Computed values

r2SCAN+DMFT at 600 K with a fixed double counting run on trigonal intermetallic FeCoGa (P-3m1) finished: light transmittance τv (metal film, thickness 10 nm, DMFT) = 27 %, energy gap of the paramagnetic phase in the DMFT optical-response calculation = 0.0 eV, ratio of DMFT to DFT optical spectral weight up to 0.5 eV = 82 %, optical absorption coefficient α at λ = 5000 nm (DMFT) = 22.7 per μm, reflectivity at 5000 nm (DMFT) = 80 %, share of incident solar energy absorbed by a flat surface in DMFT = 43 %
r2SCAN+DMFT at 600 K with a fixed double counting run on Fe2CoGa (F-43m) finished: light transmittance τv (metal film, thickness 10 nm, DMFT) = 24 %, energy gap of the paramagnetic phase in the DMFT optical-response calculation = 0.0 eV, ratio of DMFT to DFT optical spectral weight up to 0.5 eV = 82 %, optical absorption coefficient α at λ = 5000 nm (DMFT) = 20.4 per μm, reflectivity at 5000 nm (DMFT) = 78 %, share of incident solar energy absorbed by a flat surface in DMFT = 38.5 %
r2SCAN+DMFT at 600 K with a fixed double counting run on tetragonal Fe5SiB2 (I4/mcm) finished: light transmittance τv (metal film, thickness 10 nm, DMFT) = 27 %, energy gap of the paramagnetic phase in the DMFT optical-response calculation = 0.0 eV, ratio of DMFT to DFT optical spectral weight up to 0.5 eV = 102 %, optical absorption coefficient α at λ = 5000 nm (DMFT) = 27.4 per μm, reflectivity at 5000 nm (DMFT) = 83 %, share of incident solar energy absorbed by a flat surface in DMFT = 42.8 % [lab value: band gap 0 eV (metallic, no gap)]
r2SCAN+DMFT at 600 K with a fixed double counting run on tetragonal dysprosium iron boride DyFe2B2 (I4/mmm) (remark: 4f levels left out) finished: light transmittance τv (metal film, thickness 10 nm, DMFT) = 21 %, energy gap of the paramagnetic phase in the DMFT optical-response calculation = 0.0 eV, ratio of DMFT to DFT optical spectral weight up to 0.5 eV = 77 %, optical absorption coefficient α at λ = 5000 nm (DMFT) = 32.0 per μm, reflectivity at 5000 nm (DMFT) = 88 %, share of incident solar energy absorbed by a flat surface in DMFT = 45.3 %
r2SCAN+DMFT at 600 K with a fixed double counting run on hexagonal iron gallium silicide Fe3GaSi2 (P6/mmm) finished: light transmittance τv (metal film, thickness 10 nm, DMFT) = 33 %, energy gap of the paramagnetic phase in the DMFT optical-response calculation = 0.0 eV, ratio of DMFT to DFT optical spectral weight up to 0.5 eV = 71 %, optical absorption coefficient α at λ = 5000 nm (DMFT) = 33.5 per μm, reflectivity at 5000 nm (DMFT) = 85 %, share of incident solar energy absorbed by a flat surface in DMFT = 46.1 %
r2SCAN+DMFT at 600 K with a fixed double counting run on rhombohedral intermetallic Sm2Mn2Fe15 (R-3m) (remark: 4f levels left out) finished: light transmittance τv (metal film, thickness 10 nm, DMFT) = 20 %, energy gap of the paramagnetic phase in the DMFT optical-response calculation = 0.0 eV, ratio of DMFT to DFT optical spectral weight up to 0.5 eV = 80 %, optical absorption coefficient α at λ = 5000 nm (DMFT) = 30.9 per μm, reflectivity at 5000 nm (DMFT) = 85 %, share of incident solar energy absorbed by a flat surface in DMFT = 32 %
r2SCAN+DMFT at 600 K with a fixed double counting run on TbFe4B (P6/mmm) (remark: 4f levels left out) finished: light transmittance τv (metal film, thickness 10 nm, DMFT) = 22 %, energy gap of the paramagnetic phase in the DMFT optical-response calculation = 0.0 eV, ratio of DMFT to DFT optical spectral weight up to 0.5 eV = 86 %, optical absorption coefficient α at λ = 5000 nm (DMFT) = 29.1 per μm, reflectivity at 5000 nm (DMFT) = 84 %, share of incident solar energy absorbed by a flat surface in DMFT = 36.2 %
r2SCAN+DMFT at 600 K with a fixed double counting run on Fe7Ir (Im-3m) finished: light transmittance τv (metal film, thickness 10 nm, DMFT) = 17 %, energy gap of the paramagnetic phase in the DMFT optical-response calculation = 0.0 eV, ratio of DMFT to DFT optical spectral weight up to 0.5 eV = 59 %, optical absorption coefficient α at λ = 5000 nm (DMFT) = 38.3 per μm, reflectivity at 5000 nm (DMFT) = 88 %, share of incident solar energy absorbed by a flat surface in DMFT = 28.3 %
r2SCAN+DMFT at 600 K with a fixed double counting run on orthorhombic terbium iron silicide TbFe4Si2 (Pnnm) (remark: 4f levels left out) finished: light transmittance τv (metal film, thickness 10 nm, DMFT) = 25 %, energy gap of the paramagnetic phase in the DMFT optical-response calculation = 0.0 eV, ratio of DMFT to DFT optical spectral weight up to 0.5 eV = 98 %, optical absorption coefficient α at λ = 5000 nm (DMFT) = 22.9 per μm, reflectivity at 5000 nm (DMFT) = 80 %, share of incident solar energy absorbed by a flat surface in DMFT = 41.7 %
r2SCAN+DMFT at 600 K with a fixed double counting run on orthorhombic intermetallic ErFe6Ga6 (Immm) (remark: 4f levels left out) finished: light transmittance τv (metal film, thickness 10 nm, DMFT) = 23 %, energy gap of the paramagnetic phase in the DMFT optical-response calculation = 0.0 eV, ratio of DMFT to DFT optical spectral weight up to 0.5 eV = 66 %, optical absorption coefficient α at λ = 5000 nm (DMFT) = 25.5 per μm, reflectivity at 5000 nm (DMFT) = 81 %, share of incident solar energy absorbed by a flat surface in DMFT = 42.1 %
r2SCAN+DMFT at 600 K with a fixed double counting run on tetragonal intermetallic Fe3Co (P4/mmm) finished: light transmittance τv (metal film, thickness 10 nm, DMFT) = 18 %, energy gap of the paramagnetic phase in the DMFT optical-response calculation = 0.0 eV, ratio of DMFT to DFT optical spectral weight up to 0.5 eV = 61 %, optical absorption coefficient α at λ = 5000 nm (DMFT) = 38.9 per μm, reflectivity at 5000 nm (DMFT) = 88 %, share of incident solar energy absorbed by a flat surface in DMFT = 28.2 %
r2SCAN+DMFT at 600 K with a fixed double counting run on orthorhombic zirconium cobalt germanide ZrCoGe (Pnma) finished: light transmittance τv (metal film, thickness 10 nm, DMFT) = 28 %, energy gap of the paramagnetic phase in the DMFT optical-response calculation = 0.0 eV, ratio of DMFT to DFT optical spectral weight up to 0.5 eV = 96 %, optical absorption coefficient α at λ = 5000 nm (DMFT) = 19.3 per μm, reflectivity at 5000 nm (DMFT) = 78 %, share of incident solar energy absorbed by a flat surface in DMFT = 48.8 %
r2SCAN+DMFT at 600 K with no U on the anions and a fixed double counting run on LaCoSb2 (P4/nmm) finished: light transmittance τv (metal film, thickness 10 nm, DMFT) = 37 %, energy gap of the paramagnetic phase in the DMFT optical-response calculation = 0.0 eV, ratio of DMFT to DFT optical spectral weight up to 0.5 eV = 101 %, optical absorption coefficient α at λ = 5000 nm (DMFT) = 35.8 per μm, reflectivity at 5000 nm (DMFT) = 86 %, share of incident solar energy absorbed by a flat surface in DMFT = 43.4 %
r2SCAN+DMFT at 600 K with a fixed double counting run on monoclinic intermetallic Fe5Ni7 (C2/m) finished: light transmittance τv (metal film, thickness 10 nm, DMFT) = 23 %, energy gap of the paramagnetic phase in the DMFT optical-response calculation = 0.0 eV, ratio of DMFT to DFT optical spectral weight up to 0.5 eV = 71 %, optical absorption coefficient α at λ = 5000 nm (DMFT) = 35.3 per μm, reflectivity at 5000 nm (DMFT) = 87 %, share of incident solar energy absorbed by a flat surface in DMFT = 28.3 %
r2SCAN+DMFT at 600 K with a fixed double counting run on Fe5Si2B (I4/mcm) finished: light transmittance τv (metal film, thickness 10 nm, DMFT) = 29 %, energy gap of the paramagnetic phase in the DMFT optical-response calculation = 0.0 eV, ratio of DMFT to DFT optical spectral weight up to 0.5 eV = 81 %, optical absorption coefficient α at λ = 5000 nm (DMFT) = 28.6 per μm, reflectivity at 5000 nm (DMFT) = 84 %, share of incident solar energy absorbed by a flat surface in DMFT = 46 %
r2SCAN+DMFT at 600 K with a fixed double counting run on rhombohedral scandium iron germanide ScFe6Ge4 (R-3m) finished: light transmittance τv (metal film, thickness 10 nm, DMFT) = 26 %, energy gap of the paramagnetic phase in the DMFT optical-response calculation = 0.0 eV, ratio of DMFT to DFT optical spectral weight up to 0.5 eV = 72 %, optical absorption coefficient α at λ = 5000 nm (DMFT) = 25.5 per μm, reflectivity at 5000 nm (DMFT) = 82 %, share of incident solar energy absorbed by a flat surface in DMFT = 45 %